First-principles data

NbAs [I41md]; DFT-r2SCAN; mean atomic volume: 17.6 A^3/atom [experiment: volume 17.39 Å³/atom (diffraction)]
CsCl-type HgMn; DFT-PBEsol; mean atomic volume: 16.9 A^3/atom [experiment: volume 18.21 Å³/atom (diffraction)]
Ag-Au-In compound Ag5AuIn2 [C222]; DFT (LDA); mean atomic volume: 17.2 A^3/atom
WC-type MoN [P-6m2]; TPSS; mean atomic volume: 10.2 A^3/atom [experiment: MoN (P63mc): volume 10.01 Å³/atom (diffraction)]
CaHoPd2 [Fm-3m], +3% biaxial strain in the (001) plane; DFT-PBEsol (remark: not the ground state); mean atomic volume: 21.4 A^3/atom
titanium orthosilicate [Cmmm]; rigid-ion Morse (force field); mean atomic volume: 9.4 A^3/atom
silver chromium disulfide [C2/m], (001) plane strained biaxially by +1.2%; MACE-MPA-0 (machine-learned potential); mean atomic volume: 20.2 A^3/atom [experiment: unstrained AgCrS2 (R3m): volume 17.93 Å³/atom (4 K, diffraction)]
W4Se7Te [Pm], (001) plane strained biaxially by -1.6%; r2SCAN+D3(BJ); mean atomic volume: 20.7 A^3/atom
LiScS2 (lithium scandium sulfide) [P3m1], (0001) plane strained biaxially by +0.5%; PBE+D3(BJ); mean atomic volume: 20.4 A^3/atom
wurtzite AlSb [P63mc], +0.75% biaxial strain in the (0001) plane; MS2; mean atomic volume: 29.8 A^3/atom [experiment: unstrained AlSb (F-43m): volume 28.86 Å³/atom (diffraction)]
Fe-Co compound FeCo7 [P-6m2], (0001) plane strained biaxially by -0.8%; SevenNet-l3i5 (machine-learned potential); mean atomic volume: 10.7 A^3/atom
TaWAl6 [P4/mmm]; DFT-PBE; mean atomic volume: 15.6 A^3/atom
Mg3ZnO4 (magnesium zinc oxide) [R-3m], (0001) plane strained biaxially by -2%; SevenNet-0+D3(BJ) (machine-learned potential); mean atomic volume: 9.2 A^3/atom
Hf2Zr2Ti3N7 (hafnium zirconium titanium nitride) [R3m], (0001) plane strained biaxially by -0.75%; PET-OMAD-S (machine-learned potential); mean atomic volume: 10.5 A^3/atom
CdZnSeTe [P3m1], +0.8% uniaxial strain parallel to [11-20]; Stillinger-Weber (force field); mean atomic volume: 27.9 A^3/atom
Ba2LaNbO6 (barium lanthanum niobium oxide) [C2/m], (001) plane strained biaxially by -1%; DFT-PBEsol; mean atomic volume: 15.7 A^3/atom [experiment: unstrained Ba2LaNbO6 (C2/m): volume 15.61 Å³/atom (300 K, diffraction)]
W3Ta4 [R-3m]; optB88-vdW; mean atomic volume: 17.7 A^3/atom
TlCuNiO2 (thallium copper nickel oxide) [Pnma]; PBE+U; mean atomic volume: 16.1 A^3/atom
HfNb2N3 [P-3m1]; DFT-PBEsol; mean atomic volume: 10.8 A^3/atom
Cd2SnSe3 (cadmium tin selenide) [P-3m1]; DFT-r2SCAN; mean atomic volume: 24.4 A^3/atom
NiCo2Te4 (nickel cobalt telluride) [Fd-3m]; PET-OMat-S (machine-learned potential); mean atomic volume: 21.2 A^3/atom
PbHfO2S [P4/mmm], pressure: 3 GPa; optB86b-vdW; mean atomic volume: 16.9 A^3/atom
InGaAsSb [Pmm2], (100) plane strained biaxially by +1.6%; DFT-PBE; mean atomic volume: 30.8 A^3/atom
Ba2ZrTiO6 (barium zirconium titanium oxide) [P4/mmm], -0.8% uniaxial strain parallel to [001]; DFT-PBE; mean atomic volume: 14.0 A^3/atom